LaRhSn3 (I4mm) by PET-OMat-S (machine-learned potential) => E_form -0.66 eV atom⁻¹
HfTiC2 (P4/mmm) by PET-OMAD-S (machine-learned potential) => bulk modulus B 248 GPa
Al8Te3Se3S2 (Pm) by PBE+D3(BJ) => computed direct band gap 0.930 eV
hcp Co (P63/mmc) by MACE-MPA-0 (machine-learned potential) => volume 10.9 Å³ per atom; vs measured: volume = 11.08 Å³/atom (diffraction)
Ti3V2N5 (R-3m), at 5 GPa by WC (remark: doubtful) => electronic density of states near the Fermi level (within about 0.2 eV) 0.501 states/eV per atom
HfSi5N8 (I-4) by PBE (remark: without LO-TO splitting) => maximum zone-center phonon frequency (no LO-TO splitting) 936 1/cm
NiFeSeTe (Pmm2) by rev-vdW-DF2 => E_form -0.17 eV atom⁻¹
RuNiCo2 (P4/mmm) by PBEsol => volume 11.1 Å³ per atom
InAl4GaN6 (P3m1) by PBEsol => hole effective mass mh* harmonically averaged over directions 0.756 m_e
BeMg3Hg3Te7 (R3m) by PBEsol+D3(BJ) => volume 31.6 Å³ per atom
HfTi2O6 (C2), +3% shear strain between [010] and [100] by PBEsol => mean nearest-neighbour distance 1.821 Å, shortest bond length from O to its first coordination sphere 1.802 Å, longest O–neighbour distance in the first coordination sphere 1.949 Å
ZnMnSeTe (R-3m), no spin by LDA (remark: doubtful) => energy difference ΔE with respect to the ferromagnetically initialised state 518.0 meV per Mn atom
AlB2-type HfB2 (P6/mmm) by r²SCAN+rVV10 => bulk modulus B 264 GPa; vs measured: bulk modulus = 282 GPa (powder, radial X-ray diffraction under pressure)
Mo4Se7Te (Pm) by GFN1-xTB (tight binding) (remark: doubtful: it relaxed to a cell whose proportions differ from the given one's by over 8%) => volume 20.2 Å³ per atom
bcc Mo by r²SCAN => C44 107.0 GPa, Poisson's ratio (Voigt–Reuss–Hill average) 0.299, isotropic aggregate VP 6.621 km s⁻¹, transverse elastic wave velocity in the polycrystal 3.546 km s⁻¹, θD^el 471.1 K; vs measured: C44 = 109.2 GPa (single crystal, 273 K), Poisson's ratio = 0.293 (bcc), longitudinal speed of sound = 6.37 km/s (bcc, at 2.25 MHz), transverse speed of sound = 3350 m/s (298 K), Debye temperature = 450 K (bcc)
SbInSe2Te (R3m) by PBE0 (remark: doubtful: the step to a band edge, which was taken from another method's bands, may not hold here) => computed band gap 0.82 eV
BaPbTi2O6 (Fm-3m) by PBE => E_form -2.69 eV atom⁻¹
β-Pt2Si, -1.5% biaxial strain in the (0001) plane by PBEsol => volume 14.3 Å³ per atom; vs measured: unstrained Pt2Si (I4/mmm): volume = 15.49 Å³/atom (diffraction)
BiVC2 (P6_3mc), +1.2% biaxial strain in the (0001) plane by LDA => volume 16.9 Å³ per atom
Al2SbPO8 (P222), on the lattice of Al2BiPO8 by HSE06@PBE => computed direct band gap 4.332 eV
AlP (P-6m2), at 2 GPa by r²SCAN+rVV10 => electronic density of states near the Fermi level (within about 0.2 eV) 0.268 states/eV per atom, Fermi velocity averaged over the Fermi surface 12.49 10⁵ m/s, enthalpy relative to the P63/mmc phase -81.30 meV/atom
InGa2N2As (P3m1) by PET-OMat-S (machine-learned potential) => bulk modulus B 94 GPa
TiVO4, sheet, +1.6% biaxial strain in its plane by PBE => work function φ 6.33 eV
α-Bi2Se3, -0.8% biaxial strain in the (0001) plane by LDA (remark: doubtful: the gap is so narrow that the bands may be crossed or inverted) => computed band gap 0.08 eV; vs measured: unstrained Bi2Se3 (tetradymite, R-3m): band gap = 0.27 eV (298 K)